Benchmark for Hg4SiSe6 (Cc)

Volume: lab: 25.87 Å³/atom (diffraction) | calculated: r²SCAN+rVV10 26.29 Å³/atom